Calculations on Ge<sub>4</sub>SeSn<sub>3</sub>Te<sub>6</sub> (Cm, monoclinic) with hybrid DFT (HSE06) yield a calculated E<sub>gap</sub> of 0.57 eV.

Calculations on a nanosheet of NbS<sub>8</sub>Sn<sub>3</sub> with revPBE yield a calculated E<sub>gap</sub> of 0.00 eV.

Calculations on In4PAs3 (Cm) with DFT (LDA) yield a calculated E<sub>gap</sub> of 0.00 eV.

Calculations on a nanosheet of ordered Sn<sub>0.5</sub>Ge<sub>0.5</sub>Bi<sub>2</sub>Te<sub>4</sub> with SCAN (remark: doubtful: the k-points may have missed a band edge, or a crossing of bands) yield a calculated E<sub>gap</sub> of 0.38 eV.

Experiment gives KO3Cl (P21/m) a band gap of 8.0 eV (reflection and photoemission yield spectra). Calculations on KO3Cl phase II (R3m) with rSCAN yield a calculated E<sub>gap</sub> of 5.45 eV.

Calculations on CNNbZr (P4/mmm, tetragonal) (at a pressure of 8 GPa) with DFT (r2SCAN) yield a calculated E<sub>gap</sub> of 0.00 eV.

With GW (G0W0 from PBE), we obtain for InAlPAs (R3m) a calculated E<sub>gap</sub> of 1.99 eV.

Calculations on AuS<sub>2</sub>Sb (R3m, rhombohedral) with DFT (r2SCAN) yield a calculated E<sub>gap</sub> of 0.00 eV.

With rVV10, we obtain for GaGe<sub>2</sub>InSe<sub>5</sub> (P3m1, trigonal) a calculated E<sub>gap</sub> of 0.00 eV.

With DFT-PBE, we obtain for NbW3AlN5 (P3m1) a calculated E<sub>gap</sub> of 0.00 eV.

Calculations on CuO (P4<sub>2</sub>/mmc, tetragonal) (biaxially strained by +0.5% in the (001) plane) with DFT (LDA) yield a calculated E<sub>gap</sub> of 0.00 eV.

Calculations on Lu<sub>2</sub>N<sub>4</sub>O<sub>3</sub>Si<sub>3</sub> (P-42<sub>1</sub>m, tetragonal) with AM05 yield a calculated E<sub>gap</sub> of 2.60 eV.

Calculations on MgZnSe2 (R3m) (+1.5% biaxial strain in the (0001) plane, other dimensions held) with HSE06@PBE yield a calculated E<sub>gap</sub> of 2.62 eV.

Measurements on CdSnO3 (perovskite) find a band gap of 3.0 eV. Calculations on CdSnO3 (C2/m) with WC yield a calculated E<sub>gap</sub> of 0.76 eV.

In the lab, WMoS2Se2 (alloy, P63/mmc) shows an optical gap of 1.74 eV (nanostructure, UV-Vis absorbance). With GW (G0W0 from PBE), we obtain for WMoS2Se2 (P-6m2) (+1% biaxial strain in the (0001) plane, other dimensions held) a calculated E<sub>gap</sub> of 1.13 eV.

In the lab, unstrained Se (P3121) shows a band gap of 1.8 eV (298 K). Calculations on trigonal Se (P3<sub>2</sub>21, trigonal) (uniaxially strained by -4.5% along [1-100], zero transverse strain) with DFT (LDA) yield a calculated E<sub>gap</sub> of 0.22 eV.

Calculations on tetragonal O<sub>3</sub>PbTi with r2SCAN+rVV10 yield a calculated E<sub>gap</sub> of 2.03 eV.

Experiment gives TiO2 (phase not stated) a band gap of 3.2 eV (bulk). With DFT-PBE, we obtain for TiO2 (Fd-3m) a calculated E<sub>gap</sub> of 3.27 eV.

As measured, unstrained O3W (P21/c) has a band gap of 2.7 eV (indirect). Calculations on tetragonal O<sub>3</sub>W (P4/nmm, tetragonal) (biaxially strained by -2% in the (001) plane) with GW (G0W0 from PBE) yield a calculated E<sub>gap</sub> of 1.24 eV.

Calculations on CoHfSi (F-43m, cubic) with revTPSS yield a calculated E<sub>gap</sub> of 0.00 eV.

Experimentally, unstrained ZrNiSn (half-Heusler, F-43m) has a band gap of 0.5 eV (single crystal, angle-resolved photoemission spectroscopy). With hybrid DFT (HSE06), we obtain for ZrNiSn (F-43m) (on the lattice of ZrPtSn) a calculated E<sub>gap</sub> of 0.48 eV.

Calculations on ScIn2AlO6 (R3) (R3 order with 100% unlike pairs) with LAK yield a calculated E<sub>gap</sub> of 3.55 eV.

Calculations on AuInSeTe (P3m1, trigonal) with hybrid DFT (HSE06) yield a calculated E<sub>gap</sub> of 0.00 eV.

Calculations on AgBiCl<sub>2</sub>S (Cmcm, orthorhombic) with r2SCAN+D3(BJ) yield a calculated E<sub>gap</sub> of 1.33 eV.

With hybrid DFT (HSE06), we obtain for Bi<sub>3</sub>Rb<sub>5</sub>Sr<sub>2</sub> (I4/mmm, tetragonal) a calculated E<sub>gap</sub> of 0.30 eV.

Measurements on F2Zn (P42/mnm) at ambient pressure find a band gap of 7.0 eV. Calculations on rutile-type F<sub>2</sub>Zn (at a pressure of 2.5 GPa) with GW (G0W0 from PBEsol) yield a calculated E<sub>gap</sub> of 7.17 eV.

With hybrid DFT (HSE06), we obtain for CaCoCr<sub>4</sub>O<sub>8</sub> (F-43m, cubic) (remark: not the ground state) a calculated E<sub>gap</sub> of 4.20 eV.

Calculations on Lu<sub>3</sub>Te<sub>4</sub>Zr (Pm-3m, cubic) with DFT-PBE yield a calculated E<sub>gap</sub> of 0.00 eV.

With PBE0@PBE, we obtain for HfN<sub>8</sub>Si<sub>5</sub> (I-4, tetragonal) (+0.8% strain applied along the [001] axis) a calculated E<sub>gap</sub> of 5.47 eV.

With DFT (LDA), we obtain for ordered Ge<sub>0.5</sub>Si<sub>0.5</sub>O<sub>2</sub> (P6<sub>3</sub>mc, hexagonal) a calculated E<sub>gap</sub> of 4.29 eV.

Calculations on spinel ZnGa2O4 (Fd-3m) with hybrid DFT (HSE06) yield a calculated E<sub>gap</sub> of 4.33 eV.

With DFT (r2SCAN), we obtain for ordered Hf<sub>0.5</sub>Zr<sub>0.5</sub>GeO<sub>4</sub> (P2, monoclinic) ([010]–[001] shear strain: +2.25%) a calculated E<sub>gap</sub> of 3.79 eV.